DFT results

HfSeS (P3m1), 1 + 1 superlattice by PET-OMAD-S+D3(BJ) (machine-learned potential) -> Hill shear modulus 32.15 GPa, Young's modulus (Voigt–Reuss–Hill average) 77.74 GPa, Hill-averaged Poisson ratio 0.209
PbCdSeS (R3m) by PET-OMAD-S (machine-learned potential) -> formation energy per atom -0.5 eV/atom
NaAlS2 (P3m1) by HSE -> computed energy gap 1.6 eV
ordered TiTa₀.₅Nb₀.₅Mo₂ (P2/m, #10), 1 + 1 superlattice by LDA+SOC (remark: doubtful: it includes the strain energy of another functional's geometry) -> formation energy per atom -0.1 eV/atom
cubic perovskite barium zirconium oxide by r²SCAN -> V/N 15 Å³ per atom [experimental value: volume = 14.73 Å³/atom (diffraction)]
WSeTe, atomically thin sheet, two layers, turned 180°, Te over W by PET-OMat-S+D3(BJ) (machine-learned potential) -> bilayer binding energy 0.567 J/m^2
ordered Ba₀.₅Sr₀.₅PtAs₀.₅P₀.₅ (P3m1, #156), 1 + 1 superlattice by GGA-PBE -> density of states within about 0.4 eV of the Fermi energy 0.510 states/eV per atom
ordered Cd₀.₅Mg₀.₂₅Zn₀.₂₅Se₀.₂₅Te₀.₇₅ (Pm, #6), 1 + 1 superlattice by GGA-PBE -> hole effective mass mh* harmonically averaged over directions 0.221 m_e
WSTe, atomically thin sheet by r²SCAN (remark: doubtful: it includes the strain energy of another functional's geometry) -> formation energy per atom -0.4 eV/atom
ZrS2, sheet, two layers, parallel, S over a deeper S by LDA -> bilayer binding energy 0.296 J/m^2
B4N2AsP (R3m), 1 + 1 superlattice by GGA-PBE -> formation energy per atom 0.0 eV/atom
NbMoN₂ (P3̄m1, #164) by PW91 -> V/N 10 Å³ per atom
TaV (Cmmm, #65), 3 + 3 superlattice by GGA-PBE -> mean Ta–neighbor distance (8 nearest neighbors) 2.825 Å
VPO₃, atomically thin sheet by PBE+D3(BJ) (remark: doubtful: a missing or small moment may come from starting with too little spin, or none) -> ionization potential (IP) 5.0 eV
CdGeN₂ (cadmium germanium nitride) (P3m1, #156) by MS2 (remark: doubtful: it includes the strain energy of another functional's geometry) -> formation energy per atom 0.3 eV/atom
A-type Y2O3 (P-3m1) by GGA-PBE -> electron band mass 0.79 m_e
ordered MoSTe₀.₅Se₀.₅ (R3m, #160), 1 + 1 superlattice by PBE+D3(BJ) -> computed energy gap 0.4 eV
ordered In₀.₂₅Ga₀.₅Al₀.₂₅As (Pm, #6) by r²SCAN -> electron band mass 0.06 m_e
LaThAg₄ (P6/mmm, #191), 2 + 2 superlattice by PET-OMat-S (machine-learned potential) -> B0 64 GPa
EuCd₂As₂ (P3̄m1, #164) by MACE-MPA-0 (machine-learned potential) -> V/N 26 Å³ per atom
NaLaTi₂O₆ (sodium lanthanum titanate) (P4/mmm, #123) by GGA-PBE (remark: doubtful: it includes the strain energy of another functional's geometry) -> formation energy per atom -3.0 eV/atom
Zr2TaTiSi4 (Pm), 1 + 1 superlattice by PET-MAD-S 1.6 (machine-learned potential) -> formation energy per atom -0.8 eV/atom
ordered Zn₀.₅Hg₀.₅S (P3m1, #156) by PET-OMat-S (machine-learned potential) -> formation energy per atom -0.4 eV/atom
ScGaS₃, atomically thin sheet by LDA (remark: doubtful: it includes the strain energy of another functional's geometry) -> formation energy per atom -1.4 eV/atom